DFT results

Q: What does SevenNet-0 (machine-learned potential) give for trigonal Al2O6YYb [P-3m1]?
A: The c44 is 65.50 GPa, the Poisson's ratio νH in the Hill approximation is 0.341, the longitudinal sound speed in the polycrystalline material is 6.143 km/s, the transverse wave speed cT in a polycrystalline solid is 3.015 km/s and the θD^el is 439.2 K.

Task: estimate the PET-MAD-S 1.6 (machine-learned potential) result for rhombohedral CHfN4Ti4 [R3m].
Answer: c44 189.8 GPa

Q: What does PET-OMat-S (machine-learned potential) give for IrCo2Ni [R-3m] (remark: not the ground state)?
A: The c44 is 95.07 GPa, the Poisson's ratio νH in the Hill approximation is 0.261, the longitudinal sound speed in the polycrystalline material is 5.314 km/s, the transverse wave speed cT in a polycrystalline solid is 3.022 km/s and the θD^el is 435.6 K.

Q: What does PET-MAD-S 1.6 (machine-learned potential) give for rhombohedral Sc4SeTe2 [R-3m]?
A: The c44 is 37.83 GPa.

Q: What does PBE give for cubic vanadium mononitride [Fm-3m] (at 9 GPa)?
A: The c44 is 132.2 GPa, the Poisson's ratio νH in the Hill approximation is 0.289, the longitudinal sound speed in the polycrystalline material is 9.631 km/s, the transverse wave speed cT in a polycrystalline solid is 5.245 km/s and the θD^el is 853.2 K.
When VN (B1, Fm-3m) at ambient pressure is measured, the Debye temperature is 420 K (calorimetric, computed per mole of metal atoms, not per mole of all atoms, low-temperature specific heat). When VN (Fm-3m) is measured, the C44 is 133 GPa (film, line-focus acoustic microscopy) and the Poisson's ratio is 0.256 (film, VRH average of measured elastic constants).

Q: What does SevenNet-0 (machine-learned potential) give for TiWRh3Co3 [P-4m2]?
A: The c44 is 77.46 GPa and the Poisson's ratio νH in the Hill approximation is 0.392.

Task: estimate the GFN1-xTB (tight binding) result for tetragonal ordered GaP0.5As0.25Sb0.25 [P-42m] (on the lattice of In4P2AsSb).
Answer: c44 26.40 GPa, Poisson's ratio νH in the Hill approximation 0.158, longitudinal sound speed in the polycrystalline material 3.895 km/s, transverse wave speed cT in a polycrystalline solid 2.482 km/s and θD^el 265.4 K

Q: What does PBEsol give for cubic lanthanum monoxide [Fm-3m] (on the lattice of SmO)?
A: The c44 is 45.53 GPa.

Q: What does GFN1-xTB (tight binding) give for rhombohedral ordered In0.4Ga0.2Al0.4P [R3m]?
A: The c44 is 27.39 GPa, the Poisson's ratio νH in the Hill approximation is 0.303, the empirical Vickers hardness estimate is 4.770 GPa, the longitudinal sound speed in the polycrystalline material is 5.556 km/s, the transverse wave speed cT in a polycrystalline solid is 2.956 km/s and the θD^el is 344.1 K.

Task: estimate the LDA result for Ge [I4/mmm].
Answer: c44 40.45 GPa, Poisson's ratio νH in the Hill approximation 0.265, empirical Vickers hardness estimate 5.637 GPa, longitudinal sound speed in the polycrystalline material 4.785 km/s, transverse wave speed cT in a polycrystalline solid 2.704 km/s and θD^el 312.1 K
When Ge (Fd-3m) is measured, the microindentation hardness is 800 kgf/mm² (single crystal) and the longitudinal speed of sound is 5400 m/s. When Ge (cubic, Fd-3m) is measured, the transverse speed of sound is 3.207 km/s (0 K). When Ge (diamond cubic, Fd-3m) is measured, the Poisson's ratio is 0.278 (125 to 375 K). When Ge (phase not stated) is measured, the Debye temperature is 374 K (low-temperature value).

Task: estimate the MACE-MPA-0 (machine-learned potential) result for hexagonal C2SiW [P63mc].
Answer: c44 79.89 GPa

Task: estimate the PET-OMAD-S+D3(BJ) (machine-learned potential) result for CuAu-ordered Ga2AsSb [P-4m2].
Answer: c44 45.47 GPa, Poisson's ratio νH in the Hill approximation 0.269, empirical Vickers hardness estimate 5.088 GPa, longitudinal sound speed in the polycrystalline material 4.342 km/s, transverse wave speed cT in a polycrystalline solid 2.440 km/s and θD^el 277.7 K